Calculated properties

* wurtzite indium phosphide, under uniaxial strain of -2.4% in the [11-20] direction: r2SCAN lowest Γ-point phonon frequency excluding acoustic modes (imaginary reported as negative) 52.63 cm-1
* Ba2TiTaO6 in P4/mmm: PET-OMAD-S (machine-learned potential) bulk modulus B_0 173 GPa
* Co4PtAl5 in #123: r²SCAN-L formation energy -0.65 eV/atom
* Pb4Zr3O10 in I4/mmm: vdW-DF-C09 volume per atom 14.8 Å^3/atom
* cubic perovskite CaSnO3 in Pm-3m: MACE-MPA-0 (machine-learned potential) volume per atom 13.5 Å^3/atom [measured: volume = 10.97 Å³/atom (diffraction)]
* BeCN2 in #119, under uniaxial strain of -2% in the [001] direction: r2SCAN lattice parameter along the a axis 2.995 Å, cell length c 8.416 Å, ρ 2.158 g/cm³, nearest-neighbor distance averaged over all atoms 1.350 Å, shortest bond length from C to its first coordination sphere 1.220 Å, longest C–X distance (X = first-shell neighbor) 1.220 Å
* LaYPtZn in Amm2: HSE06 density of states within about 0.2 eV of the Fermi energy 0.726 states/eV per atom, mean Fermi speed 3.472 10⁵ m/s
* ZrMoN in #129: LDA volume per atom 12.9 Å^3/atom
* FeCoS2 in #115, fixed MnCoS2 cell: rVV10 density of states within about 0.2 eV of the Fermi energy 0.520 states/eV per atom, mean Fermi speed 3.237 10⁵ m/s
* SrCaS2 in #123, +3% biaxial strain in (001), no Poisson relaxation: r2SCAN theoretical smallest valence-to-conduction band gap at the same k-point 2.924 eV
* RbAlPH in P63mc: B3LYP+SOC theoretical smallest valence-to-conduction band gap at the same k-point 3.732 eV, shear modulus (VRH average) 26.22 GPa, polycrystalline Young's modulus (Hill) 64.12 GPa, second-order elastic constant C11 89.14 GPa, second-order elastic constant C12 28.45 GPa, second-order elastic constant C13 16.59 GPa
* MgCd3Hg2Te6 in P3m1, +1.2% uniaxial strain along [1-100]: PBEsol (remark: doubtful: differences from other cells or methods may come from unequal k-meshes, smearings or other settings; without LO-TO splitting) ω_max(Γ) 256 cm-1
* Li2CuBi in #63: r2SCAN formation energy -0.31 eV/atom
* CaMnSn in #129, fixed CaRhSn cell: HSE06 total magnetic moment per atom 1.58 Bohr magnetons per atom
* BaPbHgO2Br2 in #8: PBEsol (remark: without LO-TO splitting) ω_max(Γ) 560 cm-1
* Ir7Cd in Fm-3m: PET-MAD-S 1.6 (machine-learned potential) volume per atom 14.7 Å^3/atom
* RbNaSn2Cl6 in #146, fixed KNaSn2Cl6 cell: r2SCAN lowest Γ-point phonon frequency excluding acoustic modes (imaginary reported as negative) 42.95 cm-1, direction-averaged optical dielectric constant 3.127, polarization-averaged long-wavelength refractive index 1.768, Δn (n_e − n_o) -0.025
* nitrogen in #194, under uniaxial strain of +1.5% in the [11-20] direction: HSE06+D3 (remark: without LO-TO splitting) ω_max(Γ) 2556 cm-1 [measured: unstrained N2 (Pa-3): highest zone-centre phonon = 2328 cm⁻¹ (Raman)]
* WMo2O8 in #164: BEEF-vdW density of states within about 0.4 eV of the Fermi energy 0.282 states/eV per atom
* Zn2Pb3Te5 in #119, fixed Zn2Hg3Te5 cell: PBEsol (remark: without LO-TO splitting) ω_max(Γ) 231 cm-1
* Ti3Pt2Ga in #123: r2SCAN lowest Γ-point phonon frequency excluding acoustic modes (imaginary reported as negative) 67.16 cm-1
* Ba4Hg2BiAsSb2 in Pm: PBEsol volume per atom 35.1 Å^3/atom
* silver aluminum selenide in #84: MACE-MPA-0 (machine-learned potential) ΔE (vs. P-4m2 phase) 6.87 meV/atom
* magnesium boron nitride in #123, biaxially strained by +1.5% in the (001) plane: r²SCAN0 theoretical smallest valence-to-conduction band gap at the same k-point 2.378 eV, E_strained − E_unstrained 4.144 meV/atom, average in-plane stress (tensile positive) 4.329 GPa